tetragonal BaO2
functional: PBE0@PBE
computed smallest direct gap: 4.721 eV

FePtNi in P3m1, +3% biaxial strain in the (0001) plane, other dimensions held
functional: LDA
net magnetic moment μ: 1.3 μB per atom

YGa2Al3N6 in P3m1
functional: PET-OMat-S (machine-learned potential)
remark: doubtful: the cell is unstable against strain in DFT
C44: 6.24 GPa
ν (Hill average): 0.386

BaPdF4 in I4/mcm, -0.75% biaxial strain in the (110) plane
functional: PBE
strain component in the direction normal to (110): 0.732 %

ordered WS1.25Se0.75 in Cm, Cm order with 35% unlike pairs
functional: PBE
computed smallest direct gap: 1.055 eV

KRuO4 in I41/a, +4.5% biaxial strain in the (110) plane, other dimensions held
functional: PBEsol
net magnetic moment μ: 0.2 μB per atom

KScTi2O6 in P4/mmm
functional: HSE06
computed band gap: 2.9 eV

ScGe2SbTe5 in P3m1, +1.5% biaxial strain in the (0001) plane
functional: rev-vdW-DF2
strain component in the direction normal to (0001): -1.222 %

HfZr2CN2 in P3m1
functional: PBE
a-axis length: 3.265 Å
c-axis length: 7.992 Å
crystal density: 9.022 g/cc
mean NN distance: 2.293 Å

LaAlO3 in P3m1
functional: revPBE
remark: doubtful: it relaxed to a cell whose proportions differ from the given one's by over 8%
formation energy: -2.6 eV atom⁻¹
experiment: LaAlO3 (perovskite, R-3c): formation enthalpy -1801.6 kJ/mol (298 K)

ScYBiAlO6 in R3
functional: PBE
remark: without LO-TO splitting
highest phonon wavenumber at q = 0 (without LO–TO splitting): 629 cm-1

TiSi2C3 in P63mc
functional: PBE
cell volume per atom: 11 Å³/atom

ScNbO4 in Cmmm, +0.75% uniaxial strain along [100]
functional: PBE
a-axis length: 6.751 Å
cell length b: 6.921 Å
c-axis length: 3.127 Å
crystal density: 4.589 g/cc
mean NN distance: 2.013 Å
d_min(Nb–first shell): 1.976 Å

PtAl3 in R-3m
functional: r²SCAN
N(E) within ~0.2 eV of EF: 0.260 states/eV per atom
average band velocity magnitude at EF: 7.703 10⁵ m/s

MgSnO3 in I4/mcm
functional: MACE-MPA-0 (machine-learned potential)
formation energy: -1.9 eV atom⁻¹

GeSnO2 in P4mm
functional: optB88-vdW
cell volume per atom: 17 Å³/atom

NaLiAs2F12 in R-3m
functional: rSCAN
computed band gap: 5.6 eV

full-Heusler MnCo2Ge
functional: MACE-MPA-0 (machine-learned potential)
cell volume per atom: 12 Å³/atom

wurtzite ZnO in P63mc, +1% uniaxial strain along [0001]
functional: PBEsol
remark: doubtful
⟨ε∞⟩: 5.862
experiment: unstrained ZnO (wurtzite, P63mc): electronic permittivity 3.74

bcc Al
functional: LDA
remark: doubtful: it includes the strain energy of another functional's geometry
energy with respect to the hexagonal close-packed structure: 73.58 meV/atom

MgZnSn2O6 in Pm, +1.5% uniaxial strain along [010], other dimensions held
functional: PBEsol
remark: doubtful
hole conductivity effective mass (directional harmonic mean): 0.688 mₑ

S in P3121, at 1.5 GPa
functional: SevenNet-l3i5+D3(BJ) (machine-learned potential)
cell volume per atom: 21 Å³/atom
experiment: S (Fddd) at ambient pressure: volume 26.15 Å³/atom (293 K, diffraction)

wurtzite AlSb in P63mc, -2.25% uniaxial strain along [0001], other dimensions held
functional: revPBE+D3(BJ)
remark: without LO-TO splitting
highest phonon wavenumber at q = 0 (without LO–TO splitting): 346 cm-1
experiment: unstrained AlSb (F-43m): highest zone-centre phonon 319 cm⁻¹ (infrared reststrahlen reflectivity)

TaW6Mo in R-3m
functional: EAM (force field)
cell volume per atom: 16 Å³/atom